lucabindiite (KAs4O6Cl): theory against experiment

Lattice constant c: lab: 8.88 Å (diffraction) | calculated: HSE06 9.16 Å; r2SCAN 8.925 Å; PBE 9.218 Å
Lattice constant a: lab: 5.252 Å (diffraction) | calculated: r2SCAN 5.257 Å; HSE06 5.26 Å; PBE 5.338 Å
Volume: lab: 17.68 Å³/atom (diffraction) | calculated: rev-vdW-DF2 17.84 Å³/atom; vdW-DF3-opt2 17.69 Å³/atom; PBE 18.9 Å³/atom; r2SCAN+rVV10 17.3 Å³/atom; HSE06 18.29 Å³/atom; SevenNet-l3i5 (machine-learned potential) 18.69 Å³/atom; MS2 18.01 Å³/atom; LDA 16.73 Å³/atom; optB86b-vdW 17.68 Å³/atom; r2SCAN 17.8 Å³/atom; PBEsol 17.82 Å³/atom; PET-OMat-S (machine-learned potential) 19.06 Å³/atom; SCAN+rVV10 17.34 Å³/atom; HSE06+D3 17.15 Å³/atom